1. CsVBr₃ (P6₃/mmc, #194): DFT (PBEsol) (remark: doubtful) mean atomic volume 30.9 Å^3/atom [observed: volume 31.36 Å³/atom (diffraction)]
2. GaInAsN (Pmm2): DFT (PBEsol) (remark: without LO-TO splitting) highest phonon wavenumber at q = 0 (without LO–TO splitting) 443 1/cm
3. W₂MoTaS₈ (P-6m2, #187): DFT-LDA (remark: doubtful) near-Fermi-level density of states (DOS, window half-width ≈ 0.4 eV) 0.174 states/eV per atom
4. pyrochlore lanthanum dititanate (Fd-3m, #227), uniaxially strained by +1% along [110]: DFT-LDA strain energy 1.009 meV per atom, uniaxial normal stress (compression negative) 2.571 GPa
5. Cd₃HgTe₄ (P-43m, #215), (001) plane strained biaxially by +1%: BLYP mean atomic volume 39.3 Å^3/atom
6. InGa₅N₂As₄ (Pm, #6): DFT (PBE) near-Fermi-level density of states (DOS, window half-width ≈ 0.4 eV) 0.111 states/eV per atom
7. K₂TaNbO₆ (P4mm, #99), uniaxially strained by -0.75% along [100]: optB88-vdW mh* (harmonic average over directions) 1.481 m_e
8. SrCd₂Ge₂ (I4/mmm, #139), with the lattice vectors of SrZn₂Ge₂: r²SCAN+rVV10 near-Fermi-level density of states (DOS, window half-width ≈ 0.2 eV) 0.244 states/eV per atom